Relaxed structures from a DFT study of Sr on Ti's site in Pb2ZrTiO6 (R3m)

They can include metastable forms and reference structures, such as a clean host or a free molecule. Learned potentials proposed many of the starting structures, and made any amorphous part.

A periodic cell (O36Pb12SrTi5Zr6, charge -2), relaxed in r2SCAN:
60
Lattice="5.7339 -6.621 -4.7477 -2.867 8.2762 -4.7477 5.7339 6.621 4.7477" pbc="T T T"
O 4.01 2.859 -7.864
O 3.332 0.029 -7.843
Sr 2.869 1.643 -6.149
O 5.648 -1.698 -5.265
O 4.88 1.02 -5.288
O 2.456 3.736 -5.334
O 7.218 5.919 -5.257
O 4.366 5.751 -5.249
O 1.42 6.162 -5.129
Pb 5.843 3.229 -4.806
Pb 0.016 3.413 -4.834
Zr 8.609 4.908 -3.879
Zr 5.744 -0.047 -3.832
Zr 2.893 4.995 -3.843
O 6.92 8.658 -3.042
O 1.251 4.249 -2.874
O 3.145 -3.281 -2.777
O 7.208 -1.051 -2.839
O 4.118 -0.711 -2.82
O 0.226 1.696 -2.834
O 6.047 1.74 -2.845
O 4.28 3.887 -2.849
O 3.016 6.777 -2.82
O 1.324 8.874 -2.782
O 4.076 9.272 -2.844
O 7.024 4.3 -2.74
Pb 5.756 -3.303 -2.527
Pb 8.561 1.576 -2.509
Pb 0.052 6.604 -2.504
Pb 5.746 6.609 -2.499
Pb 2.807 1.665 -2.417
Ti 2.882 -1.658 -1.485
Ti 8.593 -1.655 -1.491
Ti -0.007 3.31 -1.502
Ti 5.702 3.31 -1.487
Ti 2.904 8.22 -1.459
O 1.604 2.676 -0.669
O 2.572 0.017 -0.597
O 8.357 0.049 -0.634
O 4.388 2.193 -0.625
O 7.077 6.78 -0.564
O 4.442 7.591 -0.559
O 4.424 12.128 -0.612
O 10.174 2.351 -0.49
O 7.227 2.677 -0.504
O 2.649 9.884 -0.508
O 5.371 4.765 -0.415
O 1.741 7.247 -0.396
Pb 5.729 -0.025 -0.061
Pb 8.516 4.879 -0.063
Pb 2.836 4.969 -0.078
Zr 2.895 1.675 0.854
Zr 8.562 1.659 0.855
Zr 5.707 6.586 0.907
O 3.045 3.397 1.904
O 7.123 5.456 1.887
O 4.09 5.882 1.922
O 4.307 10.52 1.919
Pb 5.749 3.306 2.276
Pb 5.727 6.619 4.661

A periodic cell (O36Pb12SrTi5Zr6), relaxed in r2SCAN with forces of up to 0.14 eV/Å left:
60
Lattice="5.7339 -6.621 -4.7477 -2.867 8.2762 -4.7477 5.7339 6.621 4.7477" pbc="T T T"
Sr 3.05 1.762 -6.131
O 2.407 3.78 -5.346
O 7.006 5.565 -5.342
O 4.18 5.941 -5.3
O 4.338 0.189 -5.18
O 6.003 -1.82 -5.124
Pb 0.097 3.29 -4.929
O 1.263 6.105 -4.944
Pb 3.081 -1.749 -4.832
Pb 5.901 3.496 -4.801
Zr 5.825 0.04 -3.854
Zr 2.848 5.016 -3.852
Zr 8.599 5.025 -3.941
O 7.352 8.39 -3.306
O 7.891 6.994 -3.165
O -1.225 8.678 -3.214
O 7.371 -0.887 -2.908
O 4.366 4.093 -2.875
O 7.081 4.059 -2.851
O 1.685 9.223 -2.856
O 4.441 -1.157 -2.757
O 1.31 4.073 -2.801
O 5.628 1.695 -2.724
O 2.779 6.775 -2.731
O 4.42 8.941 -2.651
Pb 5.85 -3.143 -2.604
Pb 3.049 1.748 -2.463
Pb 8.799 1.718 -2.54
Pb 0.092 6.575 -2.518
Pb 5.524 6.636 -2.397
Ti 2.969 -1.673 -1.517
Ti 8.596 -1.614 -1.532
Ti 5.791 3.338 -1.48
Ti 0.078 3.352 -1.481
Ti 2.86 8.295 -1.448
O 3.039 0.139 -0.799
O 8.545 0.04 -0.665
O 1.433 2.346 -0.616
O 4.266 2.604 -0.592
O 6.682 7.652 -0.558
O 5.729 4.957 -0.53
O 1.3 7.648 -0.53
O 4.218 12.601 -0.492
Pb 0.351 0.125 -0.448
O 7.111 2.47 -0.367
O 10.031 2.53 -0.43
O 2.888 9.99 -0.414
O 4.006 7.323 -0.326
Pb 5.696 -0.083 -0.117
Pb 2.922 4.975 -0.085
Zr 8.561 1.598 0.799
Zr 2.989 1.673 0.842
Zr 5.776 6.616 0.894
O 2.696 3.331 1.917
O 4.308 5.542 1.949
O 7.331 5.743 1.86
O 5.478 8.356 1.968
O 8.691 3.199 2.129
O 4.246 11.007 2.133
Pb 5.77 3.4 2.256

A periodic cell (O36Pb12SrTi5Zr6, charge +2), relaxed in r2SCAN with forces of up to 0.18 eV/Å left:
60
Lattice="5.7339 -6.621 -4.7477 -2.867 8.2762 -4.7477 5.7339 6.621 4.7477" pbc="T T T"
Sr 2.962 1.625 -6.199
O 7.095 5.503 -5.388
O 4.422 0.165 -5.285
O 2.64 3.655 -5.266
O 4.249 5.946 -5.298
O 6.022 -1.864 -5.051
O 1.368 6.052 -5.027
Pb 3.113 -1.759 -4.861
Pb 5.748 3.607 -4.791
Zr 2.788 5.012 -3.861
Zr 5.796 0.056 -3.836
O 7.169 7.102 -3.263
O 7.254 8.558 -3.292
O -1.224 8.609 -3.21
O 7.363 -0.84 -2.87
O 7.185 4.015 -2.858
O 4.585 4.554 -2.856
O 1.766 9.271 -2.856
O 4.406 -1.105 -2.793
O 1.605 -0.815 -2.808
O 5.541 1.811 -2.798
O 2.912 6.829 -2.785
O 1.397 4.066 -2.718
Pb 5.887 -3.129 -2.576
O -1.41 4.452 -2.597
Pb 0.028 6.514 -2.552
O 4.636 8.739 -2.626
Pb 8.761 1.659 -2.529
Pb 2.993 1.673 -2.435
Pb 5.273 6.632 -2.163
Ti 2.946 -1.687 -1.516
Ti 8.606 -1.596 -1.501
Ti 0.075 3.347 -1.451
Ti 5.831 3.328 -1.479
Ti 2.757 8.292 -1.455
O 3.133 0.128 -0.76
O 8.605 0.063 -0.688
O 1.415 2.274 -0.6
O 4.257 2.679 -0.611
O 5.826 5.03 -0.577
O 6.603 7.631 -0.58
O 1.328 7.666 -0.515
O 3.123 9.92 -0.451
Pb 0.297 0.093 -0.423
O 7.067 2.451 -0.384
O 10.013 2.564 -0.434
O 4.009 7.208 -0.384
O 4.269 12.675 -0.379
Pb 5.715 -0.12 -0.177
Pb 5.845 9.858 -0.209
Pb 2.851 4.915 -0.07
Zr 2.911 11.49 0.743
Zr 2.977 1.633 0.836
Zr 8.572 1.641 0.813
Zr 5.77 6.611 0.966
O 2.679 3.313 1.896
O 4.322 5.507 1.937
O 5.465 8.381 1.947
O 8.626 3.224 2.148
Pb 5.677 3.413 2.194

A periodic cell (O36Pb12SrTi5Zr6, charge -1, atomic moments summing to 0.9 μB), relaxed in r2SCAN with forces of up to 0.25 eV/Å left:
60
Lattice="5.7339 -6.621 -4.7477 -2.867 8.2762 -4.7477 5.7339 6.621 4.7477" pbc="T T T"
O 3.33 0.118 -7.918
O 3.902 3.122 -7.88
Sr 2.895 1.726 -6.199
O 2.401 3.81 -5.37
O 4.628 0.592 -5.287
O 7.221 5.899 -5.273
O 4.399 5.682 -5.246
O 5.719 -1.84 -5.132
O 1.447 6.223 -5.102
Pb 2.926 -1.563 -4.809
Pb 0.018 3.402 -4.832
Pb 5.91 3.353 -4.745
Zr 8.665 4.972 -3.891
Zr 5.782 0.006 -3.812
Zr 2.895 5.027 -3.821
O 6.903 8.648 -3.082
O 5.997 1.761 -2.852
O 1.253 4.245 -2.882
O 3.32 -3.288 -2.766
O 7.102 -1.253 -2.805
O 4.149 -0.717 -2.762
O 0.185 1.694 -2.844
O 4.258 3.902 -2.823
O 6.997 4.302 -2.825
O 3.006 6.794 -2.809
O 1.281 8.866 -2.785
O 4.071 9.307 -2.82
Pb 8.682 1.687 -2.469
Pb 0.074 6.581 -2.495
Pb 5.756 6.641 -2.497
Pb 5.698 -3.198 -2.447
Pb 2.842 1.71 -2.448
Ti 8.619 -1.657 -1.494
Ti 2.886 -1.599 -1.455
Ti 0.026 3.314 -1.491
Ti 5.724 3.323 -1.469
Ti 2.888 8.238 -1.453
O 1.661 2.662 -0.72
O 2.552 0.026 -0.552
O 8.345 0.03 -0.649
O 4.399 2.204 -0.603
O 10.144 2.309 -0.551
O 7.082 6.861 -0.567
O 4.46 12.109 -0.626
O 7.243 2.675 -0.53
O 4.383 7.582 -0.541
O 2.628 9.905 -0.5
O 5.382 4.776 -0.4
O 1.643 7.27 -0.412
Pb 5.708 0.011 -0.056
Pb 2.854 4.963 -0.101
Zr 2.893 1.706 0.844
Zr 8.552 1.674 0.843
Zr 5.723 6.579 0.902
O 3.156 3.415 1.871
O 7.153 5.464 1.896
O 4.031 5.929 1.901
O 4.313 10.598 1.968
Pb 5.736 3.305 2.25
Pb 5.68 6.664 4.608

A periodic cell (O36Pb12SrTi5Zr6, charge +1, atomic moments summing to 0.9 μB), relaxed in r2SCAN with forces of up to 0.29 eV/Å left:
60
Lattice="5.7339 -6.621 -4.7477 -2.867 8.2762 -4.7477 5.7339 6.621 4.7477" pbc="T T T"
Sr 3.021 1.67 -6.155
O 7.082 5.534 -5.357
O 4.43 0.148 -5.282
O 2.532 3.705 -5.315
O 4.27 5.907 -5.253
O 6.063 -1.86 -5.075
Pb 0.133 3.229 -4.961
O 1.361 6.069 -5.043
Pb 3.093 -1.747 -4.882
Pb 5.788 3.553 -4.762
Zr 5.821 0.027 -3.847
Zr 2.817 4.994 -3.842
O 7.437 7.297 -3.313
O -1.224 8.583 -3.22
O 7.329 8.756 -3.235
O 7.117 4.096 -2.863
O 4.423 4.204 -2.852
O 1.736 9.257 -2.86
O 4.403 -1.118 -2.813
O 7.365 -0.867 -2.842
O 5.598 1.739 -2.779
O 1.341 4.054 -2.771
O 2.84 6.795 -2.771
Pb 5.857 -3.134 -2.56
O -1.446 4.464 -2.586
O 4.544 8.848 -2.635
Pb 8.762 1.664 -2.508
Pb 0.051 6.514 -2.545
Pb 3.026 1.687 -2.447
Pb 5.408 6.644 -2.304
Ti 2.944 -1.686 -1.527
Ti 8.605 -1.602 -1.485
Ti 0.079 3.338 -1.454
Ti 5.781 3.337 -1.487
Ti 2.818 8.252 -1.441
O 3.14 0.136 -0.767
O 8.647 0.054 -0.648
O 1.415 2.282 -0.607
O 4.26 2.625 -0.577
O 6.666 7.621 -0.564
Pb 0.288 0.068 -0.451
O 9.985 2.622 -0.46
O 5.76 4.969 -0.53
O 1.337 7.64 -0.518
O 7.076 2.453 -0.418
O 4.023 7.26 -0.363
O 3.044 9.93 -0.431
O 4.267 12.666 -0.395
Pb 5.659 -0.103 -0.152
Pb 2.893 4.919 -0.061
Zr 2.921 11.509 0.736
Zr 2.959 1.624 0.848
Zr 8.535 1.666 0.81
Zr 5.764 6.608 0.928
O 2.703 3.309 1.911
O 4.314 5.511 1.947
O 7.324 5.819 1.943
O 5.45 8.365 1.957
O 8.635 3.247 2.135
Pb 5.63 3.374 2.185

A periodic cell (O36Pb12SrTi5Zr6, charge +2), relaxed in r2SCAN with forces of up to 0.18 eV/Å left:
60
Lattice="5.7339 -6.621 -4.7477 -2.867 8.2762 -4.7477 5.7339 6.621 4.7477" pbc="T T T"
O 4.495 2.124 -7.76
O 1.629 2.772 -7.848
Sr 2.909 1.533 -6.092
O 7.038 5.478 -5.387
O 2.715 3.703 -5.294
O 4.208 -0.249 -5.221
O 4.275 6.051 -5.173
O 1.263 5.951 -5.056
Pb 0.143 3.454 -5.006
Pb 5.851 3.42 -4.889
Pb 2.893 -1.793 -4.553
Zr 8.698 4.91 -3.922
Zr 5.785 -0.042 -3.815
Zr 2.925 5.003 -3.809
O 8.131 6.582 -3.062
O 1.757 -0.606 -2.978
O 7.167 3.783 -2.953
O 4.408 -1.171 -2.761
O 7.462 -0.646 -2.82
O 1.422 3.927 -2.815
O -1.229 4.311 -2.785
O 4.521 4.264 -2.817
O 2.598 6.79 -2.817
O 1.635 9.29 -2.815
O 5.437 1.663 -2.722
O 4.373 8.865 -2.702
Pb 5.682 -3.416 -2.61
Pb 8.599 1.673 -2.539
Pb 0.058 6.5 -2.544
Pb 5.755 6.651 -2.524
Pb 2.95 1.766 -2.439
Ti 0.086 3.288 -1.564
Ti 5.847 3.35 -1.58
Ti 2.749 8.236 -1.497
Ti 8.589 -1.664 -1.425
Ti 2.92 -1.563 -1.428
O 3.18 0.212 -0.691
O 8.853 0.012 -0.557
O 7.009 2.286 -0.558
O 1.268 2.294 -0.505
O 4.102 3.119 -0.482
O 9.824 3.105 -0.451
O 6.476 4.951 -0.548
O 1.171 7.741 -0.498
O 6.426 7.798 -0.548
O 3.062 9.806 -0.49
O 4.236 12.624 -0.545
O 0.794 4.947 -0.439
O 3.853 6.823 -0.403
Pb 5.688 -0.102 -0.118
Pb 2.881 4.927 0.16
Zr 8.494 1.596 0.858
Zr 2.875 1.655 0.861
Zr 5.731 6.667 0.928
O 4.354 5.383 1.817
O 2.556 3.437 1.869
O 8.379 3.443 1.915
O 5.441 8.302 2.113
Pb 5.713 3.275 2.239
Pb 5.721 6.59 4.701

A periodic cell (O36Pb12SrTi5Zr6), relaxed in r2SCAN with forces of up to 0.12 eV/Å left:
60
Lattice="5.7339 -6.621 -4.7477 -2.867 8.2762 -4.7477 5.7339 6.621 4.7477" pbc="T T T"
O 1.764 2.872 -7.962
Sr 2.989 1.667 -6.277
O 7.031 5.489 -5.366
O 4.431 0.174 -5.278
O 2.675 3.747 -5.336
O 4.241 6.064 -5.11
O 1.148 5.888 -5.012
Pb 0.215 3.396 -4.87
Pb 2.901 -1.672 -4.799
Pb 5.922 3.372 -4.8
Zr 8.662 5.007 -3.914
Zr 5.792 -0.034 -3.764
Zr 2.902 5.01 -3.826
O 8.03 6.698 -3.153
O -0.804 8.23 -3.005
O 1.572 -0.678 -2.863
O 1.767 9.345 -2.882
O 4.326 -1.087 -2.825
O 7.409 -0.802 -2.807
O 1.469 3.861 -2.818
O 7.209 3.898 -2.839
O 4.442 4.164 -2.818
O -1.094 4.759 -2.769
O 5.549 1.667 -2.742
O 2.304 6.701 -2.704
O 4.397 8.794 -2.745
Pb 5.661 -3.279 -2.6
Pb 2.997 1.648 -2.47
Pb 8.605 1.673 -2.464
Pb 5.746 6.629 -2.471
Pb 0.162 6.481 -2.207
Ti 8.552 -1.702 -1.474
Ti 2.847 -1.631 -1.463
Ti 0.097 3.248 -1.47
Ti 5.736 3.342 -1.475
Ti 2.901 8.327 -1.436
O 3.143 0.134 -0.737
O 9.879 2.821 -0.649
O 6.684 7.647 -0.557
O 4.131 12.594 -0.614
O 8.828 -0.014 -0.532
O 7.053 2.34 -0.496
O 4.21 2.61 -0.529
O 0.482 4.916 -0.531
O 5.821 4.926 -0.499
O 1.235 7.696 -0.532
O 1.263 2.256 -0.433
O 3.976 7.224 -0.416
O 2.968 9.874 -0.414
Pb 5.673 0.042 -0.107
Pb 2.946 4.917 -0.055
Zr 2.943 1.573 0.877
Zr 8.552 1.677 0.878
Zr 5.703 6.67 0.905
O 5.417 8.436 1.944
O 2.554 3.231 1.999
O 8.49 3.378 1.993
O 4.323 5.49 1.965
Pb 5.697 3.425 2.209
Pb 5.575 6.573 4.5

A periodic cell (O36Pb12SrTi5Zr6, charge +2), relaxed in HSE06 with forces of up to 0.11 eV/Å left:
60
Lattice="5.7339 -6.621 -4.7477 -2.867 8.2762 -4.7477 5.7339 6.621 4.7477" pbc="T T T"
Sr 2.954 1.633 -6.198
O 7.093 5.533 -5.395
O 4.431 0.186 -5.281
O 4.252 5.965 -5.321
O 2.67 3.652 -5.232
O 5.992 -1.878 -5.074
O 1.376 6.039 -5.063
Pb 3.151 -1.755 -4.816
Pb 5.744 3.64 -4.758
Zr 5.791 0.075 -3.82
Zr 2.773 5.018 -3.844
O 7.235 8.549 -3.296
O 7.138 7.129 -3.238
O -1.241 8.637 -3.215
O 7.353 -0.852 -2.886
O 7.177 4.019 -2.883
O 4.594 4.635 -2.869
O 1.746 9.254 -2.861
O 4.401 -1.084 -2.796
O 5.553 1.825 -2.808
O 2.87 6.837 -2.803
O 1.381 4.076 -2.724
O 4.632 8.707 -2.683
O -1.413 4.432 -2.633
Pb 5.892 -3.108 -2.516
Pb 8.795 1.668 -2.494
Pb 0.001 6.489 -2.517
Pb 3.008 1.653 -2.405
Pb 5.279 6.649 -2.146
Ti 2.938 -1.698 -1.499
Ti 8.597 -1.576 -1.501
Ti 5.845 3.326 -1.461
Ti 2.728 8.269 -1.461
Ti 0.092 3.336 -1.434
O 3.112 0.108 -0.751
O 8.605 0.061 -0.709
O 1.426 2.281 -0.615
O 4.278 2.67 -0.624
O 5.828 5.025 -0.591
O 6.607 7.63 -0.567
O 10.023 2.531 -0.458
O 1.346 7.623 -0.523
O 3.098 9.911 -0.48
Pb 0.309 0.104 -0.398
O 7.089 2.471 -0.402
O 4.017 7.208 -0.433
O 4.272 12.654 -0.402
Pb 5.859 9.825 -0.165
Pb 5.703 -0.118 -0.13
Pb 2.855 4.915 -0.033
Zr 2.918 11.456 0.729
Zr 2.977 1.626 0.842
Zr 8.574 1.644 0.826
Zr 5.785 6.595 0.964
O 2.704 3.312 1.874
O 4.312 5.526 1.918
O 7.338 5.786 1.928
O 5.487 8.368 1.93
O 8.651 3.227 2.122
Pb 5.635 3.426 2.213

A periodic cell (O36Pb12SrTi5Zr6, charge +1, net moment 1 μB), relaxed in HSE06 with forces of up to 0.13 eV/Å left:
60
Lattice="5.7339 -6.621 -4.7477 -2.867 8.2762 -4.7477 5.7339 6.621 4.7477" pbc="T T T"
Sr 3.017 1.682 -6.172
O 7.093 5.575 -5.354
O 4.448 0.175 -5.276
O 2.525 3.705 -5.286
O 4.283 5.903 -5.255
O 6.017 -1.878 -5.09
O 1.367 6.058 -5.079
Pb 0.164 3.213 -4.917
Pb 3.137 -1.73 -4.845
Pb 5.773 3.572 -4.722
Zr 5.822 0.037 -3.83
Zr 2.819 4.987 -3.818
O 7.384 7.379 -3.297
O -1.243 8.614 -3.229
O 7.292 8.782 -3.232
O 7.109 4.106 -2.89
O 4.418 4.193 -2.865
O 1.72 9.214 -2.876
O 4.393 -1.101 -2.818
O 7.35 -0.908 -2.845
O 5.624 1.743 -2.793
O 1.319 4.075 -2.774
O 2.826 6.788 -2.79
O 4.531 8.824 -2.714
O -1.448 4.439 -2.624
Pb 5.85 -3.099 -2.485
Pb 8.807 1.677 -2.47
Pb 0.033 6.482 -2.516
Pb 3.046 1.679 -2.43
Pb 5.414 6.688 -2.262
Ti 2.938 -1.695 -1.506
Ti 8.597 -1.585 -1.47
Ti 5.783 3.342 -1.478
Ti 0.096 3.33 -1.439
Ti 2.789 8.221 -1.447
O 3.105 0.115 -0.764
O 8.63 0.05 -0.666
O 1.43 2.295 -0.617
O 4.28 2.6 -0.592
O 9.991 2.59 -0.494
O 5.744 4.968 -0.549
O 1.372 7.57 -0.524
O 6.677 7.621 -0.545
O 3.012 9.914 -0.475
Pb 0.318 0.075 -0.426
O 7.086 2.478 -0.441
O 4.05 7.276 -0.421
O 4.265 12.647 -0.409
Pb 5.673 -0.097 -0.093
Pb 2.895 4.918 -0.021
Zr 2.933 11.457 0.713
Zr 2.962 1.615 0.849
Zr 8.521 1.698 0.81
Zr 5.774 6.592 0.931
O 2.77 3.309 1.89
O 4.295 5.544 1.935
O 7.311 5.795 1.929
O 5.477 8.349 1.946
O 8.659 3.265 2.106
Pb 5.576 3.398 2.206

A periodic cell (O36Pb12SrTi5Zr6), relaxed in HSE06:
60
Lattice="5.7339 -6.621 -4.7477 -2.867 8.2762 -4.7477 5.7339 6.621 4.7477" pbc="T T T"
Sr 3.041 1.758 -6.139
O 6.997 5.589 -5.356
O 2.414 3.761 -5.315
O 4.187 5.928 -5.301
O 4.361 0.211 -5.18
O 5.972 -1.838 -5.131
O 1.267 6.088 -4.989
Pb 0.117 3.268 -4.893
Pb 3.117 -1.728 -4.795
Pb 5.881 3.514 -4.761
Zr 8.6 5.01 -3.947
Zr 5.827 0.056 -3.835
Zr 2.844 5.008 -3.834
O 7.351 8.336 -3.315
O 7.897 6.984 -3.167
O -1.241 8.717 -3.218
O 7.35 -0.907 -2.904
O 4.359 4.098 -2.881
O 7.064 4.075 -2.868
O 1.666 9.198 -2.871
O 4.426 -1.141 -2.77
O 1.292 4.1 -2.797
O 2.767 6.779 -2.754
O 5.641 1.711 -2.749
O 4.402 8.944 -2.7
Pb 5.842 -3.114 -2.541
Pb 8.844 1.725 -2.508
Pb 0.095 6.568 -2.479
Pb 3.056 1.738 -2.436
Pb 5.542 6.66 -2.385
Ti 2.965 -1.669 -1.503
Ti 8.586 -1.602 -1.519
Ti 5.791 3.347 -1.468
Ti 0.095 3.35 -1.462
Ti 2.85 8.279 -1.442
O 3.023 0.119 -0.792
O 8.538 0.031 -0.673
O 1.446 2.359 -0.635
O 4.286 2.583 -0.604
O 6.692 7.633 -0.557
O 10.043 2.491 -0.462
O 5.718 4.939 -0.535
O 1.327 7.599 -0.54
O 4.213 12.585 -0.516
Pb 0.352 0.134 -0.413
O 7.123 2.485 -0.39
O 4.022 7.352 -0.371
O 2.868 9.995 -0.441
Pb 5.689 -0.08 -0.058
Pb 2.922 4.974 -0.03
Zr 8.536 1.618 0.794
Zr 2.99 1.676 0.846
Zr 5.783 6.609 0.894
O 7.325 5.733 1.84
O 2.725 3.345 1.886
O 4.288 5.581 1.936
O 5.5 8.355 1.942
O 8.705 3.204 2.095
O 4.236 10.994 2.1
Pb 5.752 3.412 2.283

A periodic cell (O36Pb12SrTi5Zr6, charge -1, net moment 1 μB), relaxed in HSE06 with forces of up to 0.18 eV/Å left:
60
Lattice="5.7339 -6.621 -4.7477 -2.867 8.2762 -4.7477 5.7339 6.621 4.7477" pbc="T T T"
O 3.324 0.1 -7.915
O 3.91 3.118 -7.871
Sr 2.891 1.721 -6.204
O 2.455 3.801 -5.365
O 4.632 0.617 -5.281
O 7.22 5.911 -5.293
O 5.717 -1.82 -5.194
O 4.406 5.712 -5.242
O 1.448 6.2 -5.14
Pb 2.902 -1.562 -4.76
Pb 0.033 3.407 -4.8
Pb 5.896 3.344 -4.7
Zr 8.667 4.966 -3.9
Zr 5.765 0.005 -3.803
Zr 2.908 5.028 -3.817
O 6.912 8.654 -3.097
O 5.976 1.753 -2.854
O 1.267 4.235 -2.896
O 3.33 -3.301 -2.788
O 7.08 -1.276 -2.819
O 4.133 -0.722 -2.788
O 4.269 3.916 -2.834
O 7.012 4.284 -2.845
O 2.991 6.797 -2.815
O 1.286 8.878 -2.813
O 4.086 9.292 -2.842
Pb 8.693 1.673 -2.456
Pb 5.756 6.654 -2.466
Pb 5.706 -3.211 -2.416
Pb 2.844 1.726 -2.426
Pb 0.068 6.579 -2.447
Ti 8.615 -1.655 -1.478
Ti 0.021 3.324 -1.484
Ti 2.892 -1.594 -1.44
Ti 5.727 3.321 -1.45
Ti 2.888 8.228 -1.432
O 8.364 0.026 -0.673
O 1.628 2.638 -0.726
O 2.579 0.015 -0.555
O 4.38 2.238 -0.611
O 10.136 2.324 -0.578
O 7.067 6.888 -0.561
O 4.36 7.562 -0.553
O 4.459 12.129 -0.64
O 7.22 2.658 -0.528
O 2.649 9.903 -0.521
O 5.41 4.774 -0.424
O 1.64 7.282 -0.42
Pb 2.863 4.96 -0.055
Pb 5.697 0.019 -0.008
Zr 8.559 1.67 0.845
Zr 2.881 1.715 0.856
Zr 5.727 6.584 0.915
O 3.149 3.416 1.859
O 7.149 5.472 1.889
O 4.023 5.924 1.882
O 5.899 8.318 1.878
O 4.331 10.597 1.921
Pb 5.736 3.29 2.277
Pb 5.685 6.663 4.637

A periodic cell (O36Pb12SrTi5Zr6, charge -2), relaxed in HSE06 with forces of up to 0.19 eV/Å left:
60
Lattice="5.7339 -6.621 -4.7477 -2.867 8.2762 -4.7477 5.7339 6.621 4.7477" pbc="T T T"
O 4.028 2.836 -7.867
O 3.289 0.021 -7.847
Sr 2.874 1.646 -6.148
O 5.682 -1.704 -5.279
O 4.86 0.982 -5.29
O 2.507 3.732 -5.332
O 4.357 5.791 -5.264
O 7.206 5.894 -5.288
O 1.402 6.129 -5.157
Pb 5.85 3.202 -4.757
Pb 0.031 3.431 -4.779
Pb 2.85 8.247 -4.759
Zr 8.611 4.904 -3.879
Zr 5.729 -0.056 -3.822
Zr 2.909 4.984 -3.835
O 6.934 8.69 -3.048
O 7.222 -1.024 -2.852
O 0.194 1.708 -2.853
O 6.029 1.729 -2.861
O 4.301 3.9 -2.862
O 1.272 4.235 -2.885
O 4.085 9.247 -2.87
O 3.106 -3.278 -2.802
O 4.121 -0.745 -2.834
O 7.033 4.267 -2.77
O 2.997 6.777 -2.835
O 1.337 8.884 -2.815
Pb 5.761 -3.31 -2.49
Pb 8.548 1.56 -2.477
Pb 0.048 6.603 -2.465
Pb 5.764 6.628 -2.469
Pb 2.799 1.67 -2.396
Ti 2.885 -1.657 -1.469
Ti 8.593 -1.661 -1.481
Ti -0.016 3.316 -1.486
Ti 5.703 3.316 -1.474
Ti 2.907 8.212 -1.451
O 1.573 2.648 -0.677
O 2.603 0.018 -0.616
O 8.395 0.04 -0.643
O 4.366 2.231 -0.634
O 7.066 6.818 -0.56
O 4.42 7.562 -0.578
O 4.411 12.158 -0.619
O 10.155 2.38 -0.518
O 7.213 2.649 -0.524
O 2.685 9.884 -0.526
O 5.41 4.76 -0.438
O 1.729 7.273 -0.423
Pb 8.492 4.892 -0.011
Pb 2.842 4.979 -0.031
Zr 2.898 1.683 0.86
Zr 8.553 1.659 0.854
Zr 5.707 6.605 0.913
O 3.01 3.403 1.887
O 7.122 5.476 1.876
O 4.098 5.862 1.899
O 4.336 10.554 1.896
Pb 5.759 3.309 2.309
Pb 5.73 6.617 4.699

A periodic cell (O36Pb12SrTi5Zr6, charge +2), relaxed in HSE06:
60
Lattice="5.7339 -6.621 -4.7477 -2.867 8.2762 -4.7477 5.7339 6.621 4.7477" pbc="T T T"
O 4.469 2.176 -7.762
O 1.6 2.762 -7.844
Sr 2.91 1.534 -6.087
O 7.029 5.498 -5.392
O 2.728 3.695 -5.273
O 4.198 -0.256 -5.206
O 4.28 6.05 -5.186
O 1.253 5.94 -5.079
Pb 0.148 3.435 -4.959
Pb 5.845 3.422 -4.846
Pb 2.82 8.167 -4.822
Pb 8.585 8.248 -4.754
Pb 2.906 -1.793 -4.543
Zr 8.702 4.911 -3.925
Zr 5.784 -0.05 -3.804
Zr 2.934 4.993 -3.801
O 8.159 6.579 -3.07
O 1.762 -0.606 -3
O 7.171 3.791 -2.957
O 4.406 -1.167 -2.756
O 7.465 -0.645 -2.829
O 5.445 1.667 -2.759
O 1.411 3.943 -2.823
O -1.223 4.304 -2.825
O 4.531 4.277 -2.825
O 2.586 6.787 -2.835
O 1.623 9.28 -2.83
O 4.355 8.868 -2.74
Pb 5.673 -3.436 -2.564
Pb 8.611 1.683 -2.512
Pb 0.065 6.487 -2.52
Pb 5.774 6.669 -2.506
Pb 2.97 1.747 -2.416
Ti 0.108 3.286 -1.557
Ti 5.866 3.365 -1.559
Ti 2.72 8.229 -1.487
Ti 8.579 -1.656 -1.413
Ti 2.922 -1.571 -1.414
O 3.156 0.194 -0.678
O 8.834 0.008 -0.562
O 6.998 2.286 -0.577
O 6.511 4.935 -0.559
O 4.239 12.604 -0.569
O 1.277 2.303 -0.543
O 4.112 3.147 -0.482
O 9.827 3.122 -0.473
O 1.166 7.724 -0.527
O 6.426 7.783 -0.549
O 3.034 9.784 -0.502
O 0.819 4.944 -0.443
O 3.834 6.805 -0.416
Pb 2.887 4.939 0.187
Zr 8.486 1.596 0.86
Zr 2.874 1.657 0.867
Zr 5.738 6.676 0.938
O 2.563 3.45 1.843
O 4.363 5.395 1.808
O 8.379 3.45 1.882
O 5.453 8.315 2.088
Pb 5.691 3.283 2.256
